{"formula": "3C-CSi", "sg": "F-43m, #216", "case": "uniaxially strained by -2.4% along [110]", "experiment": "unstrained CSi (F-43m): volume = 10.35 Å³/atom (diffraction)", "xc": "PET-MAD-S 1.6 (machine-learned potential)", "average volume per atom [Å³/atom]": 10}
{"formula": "CuPt-ordered AlAs2Ga", "sg": "R3m, #160", "xc": "GFN1-xTB (tight binding)", "average volume per atom [Å³/atom]": 23}
{"formula": "AsGa", "case": "uniaxially strained by +1.2% along [110]", "experiment": "unstrained AsGa (F-43m): volume = 22.59 Å³/atom (diffraction)", "xc": "GFN1-xTB (tight binding)", "average volume per atom [Å³/atom]": 24}
{"formula": "hexagonal MgO2Zn", "sg": "P-6m2, #187", "case": "uniaxially strained by -1% along [1-100]", "xc": "PBEsol", "average volume per atom [Å³/atom]": 11}
{"formula": "rhombohedral InNaO2", "sg": "R-3m, #166", "xc": "LDA", "average volume per atom [Å³/atom]": 12}
{"formula": "fluorite-type H2Sc", "sg": "Fm-3m, #225", "experiment": "volume = 9.12 Å³/atom (diffraction)", "xc": "PBE", "average volume per atom [Å³/atom]": 9}
{"formula": "MgZnSe2", "sg": "P-4m2", "xc": "PBEsol", "average volume per atom [Å³/atom]": 24}
{"formula": "orthorhombic PtSi", "experiment": "volume = 14.79 Å³/atom (diffraction)", "xc": "PBEsol", "average volume per atom [Å³/atom]": 15}